Calculations on chalcopyrite CuAlSe2 in I-42d with PBEsol yield a formation energy of -0.6 eV/atom.
Calculations on cubic perovskite BaZrO3 with r2SCAN, harmonic yield a top Γ-point phonon frequency ν_max with the long-range dipole-dipole (LO-TO) correction of 691 cm^-1.
Experimentally, TiOCl (Pmmn) has a band gap of 1.8 eV (bulk). Calculations on TiOCl in Pmmn with r2SCAN0 yield a computed VBM–CBM gap of 3.6 eV.
With r2SCAN with spin-orbit coupling, we obtain for Sr2Bi2O5 in Pnma (on the r2SCAN structure) a computed VBM–CBM gap of 2.6 eV.
In the lab, YbTe (Fm-3m) shows a zone-centre TO phonon of 98 cm⁻¹ (IR). Calculations on NaCl-type YbTe with r2SCANh yield a zone-center TO phonon frequency of 109 cm^-1.
Experiment gives Sc5Ge3 (P63/mcm) a = 7.94, c = 5.88 Å (hexagonal). Calculations on Sc5Ge3 in P6_3/mcm with PBE yield a lattice parameter a of 7.965 angstrom and a unit-cell edge length c of 5.907 angstrom.
In experiments on PbBrF (P4/nmm), the volume is 22.10 Å³/atom (diffraction). With rev-vdW-DF2, we obtain for matlockite-type PbBrF a volume per atom of 22 Å^3/atom.
With revPBE+D3, we obtain for CeOs4P12 in Im-3 a formation energy of -0.8 eV/atom.
With vdW-DF-cx, we obtain for EuZn2P2 in P-3m1 a volume per atom of 19 Å^3/atom.
Experimentally, NbAl3 (I4/mmm) has a = 3.842, c = 8.604 Å (D0_22, polycrystal, about 0.6 at.% Ni dissolved, X-ray diffraction). With r2SCAN0, we obtain for D022 NbAl3 a lattice parameter a of 3.816 angstrom and a unit-cell edge length c of 8.550 angstrom.
Experiment gives PbO2 (P42/mnm) an optical gap of 1.7 eV (β). With optB88-vdW, we obtain for β-PbO2 a computed VBM–CBM gap of 0.0 eV.
Experiment gives KZnF3 (Pm-3m) a = 4.056 Å (cubic perovskite). With revPBE, we obtain for perovskite KZnF3 in Pm-3m a lattice parameter a of 4.190 angstrom.